crystal, space group, system, lab value, method, remark, result
La2Mn2O5, Pbam, +1.5% shear strain between [001] and [010], -, r2SCAN, -, mean NN distance 2.081 Å; minimum first-shell distance around O 1.961 Å; longest O–X distance (X = first-shell neighbor) 2.003 Å
monoclinic intermetallic Zr4Cu, #12, -, -, PET-OMAD-S (machine-learned potential), without LO-TO splitting, maximum zone-center phonon frequency (no LO-TO splitting) 186 1/cm
Zn2CrAl3O8, R-3m, -, -, r2SCAN, -, magnetic moment per atom 0.2 μB per atom
trigonal In5Ga3Se7S, #156, +1.6% biaxial strain in the (0001) plane, -, HSE06+D3, -, calculated band gap 1.0 eV
trigonal intermetallic Ir2Ni, #164, +1.5% biaxial strain in the (11-20) plane, -, vdW-DF2, -, calculated band gap 0.0 eV
NaAu3ZrTe4, P-42m, -, -, HSE06, -, volume 31 Å^3/atom
monoclinic Na2YAsO4, #10, -, -, RPA@r²SCAN, -, formation energy from the elements -2.1 eV per atom
tetragonal LaCrCl2F4, #139, +1% biaxial strain in the (001) plane, -, HSE06, -, calculated band gap 4.2 eV
SnPtSSe3, P3m1, +1.5% shear strain between [0001] and [11-20], -, r²SCAN+D3(BJ), -, strain energy 0.197 meV per atom; shear stress 0.182 GPa
tetragonal intermetallic Mn4AuAl5, #123, -, -, PBEsol, -, "mass density 6.870 g cm⁻³; mean NN distance 2.581 Å; a 2.767 Å; c-axis length 17.42 Å; ⟨d_NN⟩ (Au site, 12-fold coordination) 2.815 Å"
orthorhombic SrAg2AlSe4 (strontium silver aluminum selenide), #23, -, -, PET-OMat-S (machine-learned potential), -, lowest optical-branch frequency at the BZ center (negative for an imaginary mode) 44.42 1/cm
monoclinic HfZr2VTe8 (hafnium zirconium vanadium telluride), #10, -, -, HSE06+D3(BJ), -, N(E) within ~0.4 eV of E_F 0.228 states/eV per atom; spin polarization near E_F 18.54 %; largest single-site spin moment (m_max) 1.965 Bohr magnetons
rhombohedral Ir3Te2 (iridium telluride), #155, on the lattice of Pt3Te2, -, HSE06, -, N(E) within ~0.2 eV of E_F 0.471 states/eV per atom
stannite Cu2HgSnSe4, -, "+2.4% biaxial strain in the (001) plane, other dimensions held", -, vdW-DF2, -, reflectivity R(λ = 589 nm) 30.84 %; real refractive index (589 nm) 2.832; imaginary part of the refractive index at 589 nm 1.302; real refractive index (193 nm) 1.727; imaginary part of the refractive index at 193 nm 1.958
half-Heusler VCoSb, -, spins up-up-down-down, "VCoSb (C1_b half-Heusler, F-43m): saturation moment per atom = 0.06 μB", PBEsol, -, magnetic moment per atom 0.0 μB per atom
monoclinic Hf4ZrTi3O4 (hafnium zirconium titanium oxide), #8, -, -, PBEsol, -, N(E) within ~0.4 eV of E_F 0.378 states/eV per atom
wurtzite-stannite Ag2HgSnSe4, -, +1% uniaxial strain along [010], unstrained Ag2HgSnSe4 (Pmn21): volume = 27.13 Å³/atom (diffraction), PET-OMAD-S+D3(BJ) (machine-learned potential), -, volume 26 Å^3/atom
ZrPt2S2Se4, P3m1, -, -, RPA@r²SCAN, -, formation energy from the elements -0.8 eV per atom
rhombohedral FeNiF6 (iron nickel fluoride), #148, -, -, SevenNet-0 (machine-learned potential), doubtful: it relaxed to a cell whose proportions differ from the given one's by over 8%, volume 14 Å^3/atom
SnO2, Pbca, -, "SnO2 (P42/mnm): shear modulus = 101 GPa (single crystal, Voigt-Reuss-Hill average of ultrasonic elastic constants), Young's modulus = 263 GPa (298 K), Poisson's ratio = 0.29 (single crystal, Voigt-Reuss-Hill average of ultrasonic elastic constants); SnO2 (rutile, P42/mnm): longitudinal speed of sound = 7.14 km/s (polycrystal), transverse speed of sound = 3.818 km/s (298 K, Hill average from single-crystal constants, ultrasonic pulse)", SG4, -, Hill shear modulus 71.35 GPa; aggregate Young's modulus Y (VRH) 187.0 GPa; Voigt-Reuss-Hill Poisson ratio ν_VRH 0.310; longitudinal sound speed in the polycrystalline material 6.301 km s⁻¹; transverse acoustic velocity v_T in polycrystalline form 3.304 km s⁻¹
rhombohedral Pb5STe4, #166, +1.5% biaxial strain in the (11-20) plane, -, PET-OMat-S (machine-learned potential), -, strain energy 3.055 meV per atom; mean biaxial stress (tension positive) 0.924 GPa
Fe4CoPt3, P4/mmm, -, -, AM05, -, N(E) within ~0.2 eV of E_F 0.814 states/eV per atom; spin polarization near E_F -53.37 %; largest single-site spin moment (m_max) 2.876 Bohr magnetons
monoclinic intermetallic RhCo, #12, -, -, r2SCAN, -, N(E) within ~0.2 eV of E_F 1.050 states/eV per atom; average band velocity magnitude at E_F 3.355 10⁵ m/s; spin polarization near E_F -42.59 %; largest single-site spin moment (m_max) 2.085 Bohr magnetons
tetragonal intermetallic Pd4Ag2ZnGa, #123, -, -, optB86b-vdW, -, formation energy from the elements -0.4 eV per atom
rhombohedral Sc5Hf3As8 (scandium hafnium arsenide), #166, -, -, HSE06, -, N(E) within ~0.4 eV of E_F 0.271 states/eV per atom
GeSiC, P-3m1, -, -, rev-vdW-DF2, -, formation energy from the elements 0.1 eV per atom
CuBSSe, Cc, -, -, PET-OMAD-S (machine-learned potential), without LO-TO splitting, maximum zone-center phonon frequency (no LO-TO splitting) 630 1/cm
thiourea (CH4N2S) phase VI, Pnma, at 4 GPa, -, r²SCAN+D3(BJ)-ATM, -, effective mass of electrons 1.63 mₑ
rhombohedral Sc2MnZrO6 (scandium manganese zirconium oxide), #146, -, -, PBEsol, -, largest single-site spin moment (m_max) 4.290 Bohr magnetons
CoPb8, P-62m, on the lattice of CoIn8, -, PBEsol, -, N(E) within ~0.2 eV of E_F 0.522 states/eV per atom
hexagonal intermetallic MoAu5, #189, +2% biaxial strain in the (0001) plane, -, MACE-MPA-0 (machine-learned potential), -, volume 18 Å^3/atom
tetragonal Sr3Ga2Cu2O5Se2, #139, "+1% uniaxial strain along [100], other dimensions held", -, HSE06, -, calculated minimum vertical band gap 0.971 eV